We ran GGA-PBEsol on Mg2Cd2CoCu3 (space group P4mm) (1 + 1 superlattice) and found that its bulk modulus is 95 GPa. When Pt₃SrB (space group P4mm) is calculated with revTPSS (remark: doubtful: it includes the strain energy of another functional's geometry), the formation energy is -0.52 eV per atom. We ran SOGGA11 on Cu2Zn2Ge (space group P-3m1) and found that its density of states within about 0.4 eV of the Fermi level is 0.234 states/eV per atom. We ran EAM (force field) on CuAl2-type NiTa₂ and found that its volume is 15.4 Å³ per atom. Experiment gives it a volume of 15.69 Å³/atom (diffraction). We ran GGA-PBEsol on Ga₂Zn₂O₅ (space group R3m) and found that its volume is 11.0 Å³ per atom. When GaHf₄Ge (space group P4/nbm) (1/1 superlattice) is calculated with PET-MAD-S 1.6 (machine-learned potential), the formation energy is -0.62 eV per atom. We ran HSE on LuScNAs (space group P2/m) (1 + 1 superlattice) and found that its density of states within about 0.4 eV of the Fermi level is 0.134 states/eV per atom. When B1 ZnO is calculated with PET-OMat-S (machine-learned potential), the longitudinal speed of sound in a polycrystal is 5.971 km/s, the transverse speed of sound in a polycrystal is 2.928 km/s and the elastic Debye temperature is 451.1 K. Experiment gives ZnO (P63mc) a longitudinal speed of sound of 6.33 km/s and a transverse speed of sound of 2868 m/s (ceramic, conventionally sintered, extrapolated to zero porosity, ultrasonic velocity). Experiment gives ZnO (wurtzite, P63mc) a Debye temperature of 400 K (300 K). We ran PET-OMAD-S (machine-learned potential) on SrPtSnSiGe (space group P4mm) (1 + 1 superlattice) and found that its shear modulus (Hill average) is 33.40 GPa, its Young's modulus (Hill average) is 88.15 GPa, its Poisson's ratio (Hill average) is 0.320, its longitudinal speed of sound in a polycrystal is 3.999 km/s, its transverse speed of sound in a polycrystal is 2.060 km/s and its elastic Debye temperature is 248.2 K. We ran MACE-MPA-0 (machine-learned potential) on In2Cu5Ir5 (space group P2/m) (1 + 1 superlattice) and found that its bulk modulus is 163 GPa. We ran DFT-LDA on TiVMo2Se4Te4 (space group P3m1) (1 + 1 superlattice) and found that its net magnetic moment is 0.06 μB per atom. When Bi₂Ag₂Sr₂Se₃S₃ (space group Pm) (1/1 superlattice) is calculated with HSE, the formation energy is -0.92 eV per atom.